Simulation summary

- monoclinic Ca3 Pt4 Y1 (Pm, monoclinic): r2SCAN net magnetic moment 0.00 μB per atom
- orthorhombic Pt3 Te2 (Cmcm, orthorhombic): r2SCAN+rVV10 net magnetic moment 0.00 μB per atom
- orthorhombic Ag1 Nb3 O8 (Ibam, orthorhombic): r2SCAN net magnetic moment 0.00 μB per atom
- rhombohedral As1 B1 Si2 (R3m, rhombohedral): r2SCAN net magnetic moment 0.00 μB per atom
- defect chalcopyrite CdGa2S4: r2SCAN net magnetic moment 0.00 μB per atom
- orthorhombic Sc3 Se2 Si1 (Immm, orthorhombic): r2SCAN net magnetic moment 0.00 μB per atom
- tetragonal Am1 O6 Sr2 Zr1 (P4/mmm, tetragonal): r2SCAN net magnetic moment 0.00 μB per atom
- monoclinic Ba1 Ca1 Co1 N2 (C2/m, monoclinic): r2SCAN net magnetic moment 0.00 μB per atom
- Ca7SiN6 (Pbcn): r2SCAN net magnetic moment 0.00 μB per atom
- tetragonal Ag1 Al1 Hg2 S4 (I-4, tetragonal): r2SCAN+rVV10 net magnetic moment 0.00 μB per atom
- cubic Co3 Ni1 Si8 (Pm-3m, cubic): r2SCAN net magnetic moment 0.00 μB per atom
- monoclinic As2 In2 Rb1 (C2/m, monoclinic): r2SCAN+rVV10 net magnetic moment 0.00 μB per atom
- rhombohedral Ce1 O8 Th3 (R-3m, rhombohedral): HSE06 net magnetic moment 0.00 μB per atom
- hexagonal C1 In1 Lu2 (P6_3/mmc, hexagonal): r2SCAN net magnetic moment 0.00 μB per atom
- tetragonal Hg1 La2 O2 (I4/mmm, tetragonal): r2SCAN net magnetic moment 0.00 μB per atom
- orthorhombic Br3 Cs1 Sr1 (Pnma, orthorhombic): r2SCAN net magnetic moment 0.00 μB per atom
- orthorhombic Sn1 Te1 (Pnma, orthorhombic): HSE06+D3 net magnetic moment 0.00 μB per atom
- orthorhombic Br1 In5 Se5 (Pmn2_1, orthorhombic): r2SCAN+rVV10 net magnetic moment 0.00 μB per atom
- GdSbTe3 (R3m): r2SCAN net magnetic moment 0.00 μB per atom
- tetragonal O1 Sc2 Tl2 Y2 (I4/mmm, tetragonal): HSE06 net magnetic moment 0.00 μB per atom
- monoclinic B2 O5 Sr1 Zn1 (C2/c, monoclinic): r2SCANh net magnetic moment 0.00 μB per atom
- tetragonal Al5 Co1 Fe4 (P4/mmm, tetragonal): r2SCAN net magnetic moment 0.00 μB per atom
- tetragonal Fe3 Ni2 (P4/mmm, tetragonal): r2SCAN net magnetic moment 1.95 μB per atom [experiment: Fe0.6Ni0.4 (alloy, Fm-3m): saturation moment per atom = 1.8 μB (experimental value quoted from Swartzendruber et al.)]
- matlockite-type SrBrF (P4/nmm, tetragonal): r2SCAN net magnetic moment 0.00 μB per atom